Computed values

[SevenNet-l3i5 (machine-learned potential)] ordered In0.75Al0.25N (space group Pm): bulk modulus K = 142 GPa
[DFT (PBEsol)] Pb2SnTiS6 (space group Pmm2) (remark: doubtful: it includes the strain energy of another functional's geometry): ΔE_f = -0.6 eV/atom
[DFT (PBEsol)] D8m Si3W5, +1% uniaxial deformation along [001]: V/N = 14 A^3/atom
[DFT (PBEsol)] HfN6Nb5 (space group P-6m2): density of states within about 0.4 eV of the Fermi energy = 0.242 states/eV per atom
[DFT (PBE)] AgCu3O2 (space group Cmce): conduction-band effective mass = 1.46 mₑ
[DFT (PBEsol)] PtSSe, sheet: calculated band-gap energy = 1.5 eV
[DFT (PBE)] CdCuO2 (space group P4/mmm) (remark: without LO-TO splitting): top zone-centre optical mode = 571 cm-1
[DFT (PBEsol)] beta-Co: cell parameter a = 3.463 angstrom, D_calc = 9.428 g/cm3, average nearest-neighbor distance ⟨d_NN⟩ = 2.449 angstrom, minimum distance from Co to its nearest neighbors = 2.449 angstrom, longest Co bond length in the first coordination shell = 2.449 angstrom; vs experimental value: a = 3.548 Å (β (fcc), 298 K), density = 8.8 g/cm³ (fcc, 298 K)
[DFT (PBE)] Dy3Mn6Al2 (space group I-42m): V/N = 18 A^3/atom
[DFT (r2SCAN)] BiSbSeTe2, sheet, uniaxial strain ε_xx = -1.5%, x ∥ shortest lattice vector: E_vac − E_CBM = 4.2 eV
[MACE-MPA-0 (machine-learned potential)] diamond cubic Si (space group Fd-3m): Vickers hardness H_V from an empirical formula = 7.425 GPa, longitudinal wave velocity of the polycrystalline aggregate = 8.158 km s⁻¹, polycrystalline shear wave velocity = 4.641 km s⁻¹, Debye temperature from elastic wave velocities = 561.9 K; vs experimental value: microindentation hardness = 1100 kgf/mm² (293 K, as cast), longitudinal speed of sound = 8.97 km/s, transverse speed of sound = 5.84 km/s, Debye temperature = 645 K (cubic, single crystal)
[DFT (PBE)] MoSi8Ti3 (space group Amm2) (remark: doubtful: it includes the strain energy of another functional's geometry): ΔE_f = -0.4 eV/atom
[DFT (PBEsol)] LuGaAl2O6 (space group C2/m) (remark: doubtful): hole effective mass m_h* harmonically averaged over directions = 1.785 mₑ
[DFT (PBEsol)] Na2O4SnZn (space group P-1): D_calc = 5.310 g/cm3, average nearest-neighbor distance ⟨d_NN⟩ = 2.163 angstrom, cell parameter a = 6.292 angstrom, b lattice parameter = 7.203 angstrom, cell length c = 7.219 angstrom
[SevenNet-0+D3(BJ) (machine-learned potential)] N7Sc6Y (space group Immm): V/N = 12 A^3/atom
[DFT (PBEsol)] GaIn2PSb2 (space group I-4m2), +1% uniaxial deformation along [001]: min. optical phonon freq. at Γ (imag. as negative) = 42.91 cm-1
[DFT-LDA] C2SiTi (space group P3m1), -2.4% uniaxial deformation along [1-100] (remark: doubtful: it includes the strain energy of another functional's geometry): E(ε) − E(0) = -1.003 meV atom⁻¹
[DFT (PBE)] La2HfN2O2 (space group P-6m2): ΔE_f = -2.2 eV/atom
[DFT (PBEsol)] CuO4Y2 (space group I4/mmm), under 6 GPa pressure: volume change = -3.438 %
[PBE+D2] Heusler Co2MnSi (remark: doubtful: it includes the strain energy of another functional's geometry): ΔE_f = -0.4 eV/atom; vs experimental value: formation enthalpy = -169 kJ/mol (at 298 K, by direct synthesis calorimetry)
[GFN1-xTB (tight binding)] 4H-CSi, (0001) biaxial strain, ε = -3.6%: hole effective mass m_h* harmonically averaged over directions = 1.052 mₑ, E(ε) − E(0) = 47.88 meV atom⁻¹, mean in-plane stress (negative in compression) = -19.85 GPa; vs experimental value: unstrained CSi (4H, P63mc): hole mass = 1 m_e (300 K)
[DFT-LDA] Tl-2201 (Ba2CuO6Tl2) (space group I4/mmm), (100) biaxial strain, ε = -1.5%: E(ε) − E(0) = 3.756 meV atom⁻¹, mean in-plane stress (negative in compression) = -2.700 GPa
[DFT (r2SCAN)] Ag3Au3Sn2 (space group P-6m2), with the lattice vectors of Ag3Cu3Sn2: average nearest-neighbor distance ⟨d_NN⟩ = 2.803 angstrom, avg. NN distance at the Au site (12 neighbors) = 2.864 angstrom
[optB88-vdW] Al2InN5Sc2 (space group I4/mmm), +2% uniaxial deformation along [001]: conduction-band effective mass = 0.28 mₑ
[MACE-MPA-0 (machine-learned potential)] CCo4NNi4 (space group P4/mmm): bulk modulus K = 210 GPa
[DFT (r2SCAN)] Sr2HfZrO6 (space group P4mm): V/N = 14 A^3/atom
[PET-OMat-S (machine-learned potential)] CoMgO3 (space group Pm-3m): min. optical phonon freq. at Γ (imag. as negative) = -228.9 cm-1
[DFT (PBEsol)] As2CoEuMn (space group I-4m2), -2.4% uniaxial deformation along [110]: V/N = 16 A^3/atom
[DFT (PBEsol)] O2V (space group I41/amd): density of states within about 0.2 eV of the Fermi energy = 0.646 states/eV per atom, spin polarization near the Fermi level = 99.06 %, maximum site-projected spin moment = 1.252 Bohr magnetons
[DFT (PBE)] ordered Ga0.5Al0.5N (space group P3m1): calculated band-gap energy = 2.6 eV
[DFT (PBEsol)] Ga2MoSc (space group Pmm2), (001) biaxial strain, ε = -1%: cell parameter a = 2.829 angstrom, b lattice parameter = 4.447 angstrom, cell length c = 5.270 angstrom, D_calc = 7.021 g/cm3, average nearest-neighbor distance ⟨d_NN⟩ = 2.752 angstrom, minimum distance from Ga to its nearest neighbors = 2.704 angstrom
[DFT (PBEsol)] Sn2GeSi3N8 (space group Pm), +2.4% biaxial strain in the (001) plane: cell parameter a = 8.179 angstrom, b lattice parameter = 3.167 angstrom, cell length c = 7.944 angstrom, D_calc = 4.673 g/cm3, average nearest-neighbor distance ⟨d_NN⟩ = 1.799 angstrom, minimum distance from Sn to its nearest neighbors = 1.968 angstrom